Calculated properties

A (1 0 0)-oriented surface of beta-Sn (I4_1/amd) (11.9-Å-thick slab) was studied in PBE (remark: doubtful: the k-mesh, or the interpolation on it, may be too coarse), where its near-Fermi-level density of states (DOS, window half-width ≈ 0.2 eV) equals 0.567 states/eV per atom.

A (0 1 0)-oriented surface of ordered Cd0.5Zn0.5Se (Cm) (8.3-Å-thick slab) was studied in PBE, where its E_vac − E_VBM equals 5.76 eV.

A (1 0 0)-oriented surface of orthorhombic IrSi (8.4-Å-thick slab) was studied in PBEsol, where its calculated energy gap equals 0.00 eV.

Within PBEsol, CoNbPb (F-43m) is found to have a volume per atom of 17.8 Å^3/atom.

Within PBE+D3(BJ), a sheet of NbSSe (P6_3mc) (thickness of 2 layers) is found to have a near-Fermi-level density of states (DOS, window half-width ≈ 0.2 eV) of 0.901 states/eV per atom.

A neutral Ge vacancy in Ge2SiN4 (I-42d) (28-atom cell) was studied in LDA, where its net spin magnetic moment per cell equals 4 μB and its largest on-site spin moment equals 0.249 μB.

Measurements on C2CoN2S2 (C2/m) find a band gap of 3.2 eV (powder, diffuse reflectance) and an ordered moment of 3.02 μB (for Co, 1.5 K, neutron powder diffraction). C2CoN2S2 (C2/m) was studied in HSE06, where its calculated largest eigenvalue gap in the neighborhood of the Fermi level equals 1.751 eV, its calculated HOMO-LUMO gap equals 1.751 eV and its largest on-site spin moment equals 0.909 μB.

Br6CdCs2Mg (P-3m1) was studied in PBEsol, where its me* equals 0.41 m_e.

Within r²SCAN, a neutral vacant S site (Vac_S) (site 1 of 3) in ordered SnS1.5Se0.5 (P3m1) (pure-element reservoirs, 24-atom supercell) (remark: doubtful: it includes the strain energy of another functional's geometry) is found to have a defect formation enthalpy ΔHf of 1.87 eV.

When Cu3Pt (Pm-3m) is measured, the formation enthalpy is -43.19 kJ/mol (powder, direct synthesis calorimetry). Cu3Pt (Pm-3m) was studied in PBEsol, where its formation energy per atom equals -0.13 eV atom⁻¹.

The (110) surface of half-Heusler ScAuSn (F-43m) (16.1 Å film) was studied in PBE, where its surface formation energy equals 1.27 J/m2.

Within r²SCAN, Al3As8Ga2In3 (Pm) is found to have a me* of 0.09 m_e.

Within PBEsol+D3, substitutional N on the O site (N_O) (12-fold site) in La2O3 (C2/m) ((11-20)-oriented, in-plane biaxial strain of -4.5%, 1 of 15 sites doped) (remark: doubtful: it includes the strain energy of another functional's geometry) is found to have a substitutional energy of 5.07 eV.

Within r²SCAN, a (1 1 1)-oriented surface of vacancy-ordered double perovskite I6PtRb2 (19.3-Å-thick slab) is found to have an EA of 4.94 eV.

Within PBE, a sheet of W2MoS5Te (Cm) (1 layer) (remark: doubtful) is found to have a me* of 0.48 m_e.

A neutral Cu vacancy in MgCu4Sn (F-43m) (24-atom cell) was studied in r²SCAN, where its near-Fermi-level density of states (DOS, window half-width ≈ 0.4 eV) equals 0.276 states/eV per atom.

A sheet of HfSSe (P3m1) (thickness of 3 layers) was studied in HSE06@PBE, where its calculated direct gap Eg,dir equals 2.513 eV.

Within PBEsol, a (11-20)-oriented surface of BrClCuLi (P3m1) (3.9-Å-thick slab) is found to have an EA of 2.63 eV.

Within optB88-vdW, a neutral Ga vacancy (5-fold site) in LaCuGa3 (I4mm) (25-atom cell) is found to have a near-Fermi-level density of states (DOS, window half-width ≈ 0.4 eV) of 0.416 states/eV per atom.

Within PBEsol, Au6Ag (C2/m) is found to have a formation energy per atom of -0.03 eV atom⁻¹.

Within PBEsol, Co3Mn (P4/mmm) is found to have a unit cell dimension a of 2.778 Å, a c-axis lattice parameter of 5.700 Å, a mass density of 8.751 g/cm^3, a ⟨dNN⟩ of 2.420 Å and a shortest interatomic distance d_min of 2.414 Å.

As2NbO10Ta (P4mm) was studied in PBE, where its me* equals 0.51 m_e.

A neutral Mo-on-W antisite (Mo_W) in MoNbSe8W2 (P-6m2) (pure-element reservoirs, 36-atom supercell) was studied in r²SCAN+D3(BJ), where its defect formation enthalpy ΔHf equals -0.44 eV.

A (11-20)-oriented surface of Al2GaIn2P5 (R3m) (8.0-Å-thick slab) was studied in PBE, where its EA equals 4.05 eV.

A sheet of Be2IP (R3m) (thickness of 3 layers) was studied in PBE+D3(BJ) (remark: doubtful), where its EA equals 5.22 eV.

Within PBEsol, LaNaO6Zr2 (Imm2) is found to have a formation energy per atom of -3.28 eV atom⁻¹.

Measurements on Hf0.5Ti0.5O2 (orthorhombic, Pbcn) find an optical gap of 3.42 eV (nanostructure, nanocrystalline sputtered film, allowed indirect transition, optical transmission). Within PBE, a (0 1 0)-oriented surface of ordered Hf0.5Ti0.5O2 (P2_12_12) (10.2-Å-thick slab) is found to have a calculated energy gap of 2.88 eV.

Within PBE, MnZnTe2 (P-3m1) is found to have a unit cell dimension a of 4.118 Å, a c-axis lattice parameter of 6.621 Å, a mass density of 6.413 g/cm^3, a ⟨dNN⟩ of 2.893 Å and a shortest interatomic distance d_min of 2.890 Å.

Within PET-OMat-S (machine-learned potential), C6Ge5Si (P31m) is found to have a volume per atom of 11.9 Å^3/atom.

Within WC, a neutral Au-on-Zn antisite (Au_Zn) in AuZn (P6_3/mmc) (32-atom host supercell) (remark: doubtful: the k-mesh, or the interpolation on it, may be too coarse) is found to have a near-Fermi-level density of states (DOS, window half-width ≈ 0.4 eV) of 0.260 states/eV per atom.

Within r²SCAN+D3(BJ), CdCl2 (P-4m2) (remark: doubtful) is found to have a c-axis lattice parameter of 5.062 Å and an average interlayer distance d of 5.062 Å.

In the lab, GaS (hexagonal layered, P63/mmc) shows an optical gap of 3.02 eV (few layers, film, 2 layers, UV-visible absorption spectroscopy). Within PBE+D3, a sheet of beta-GaS (P6_3/mmc) (thickness of 4 layers) is found to have a calculated energy gap of 1.73 eV.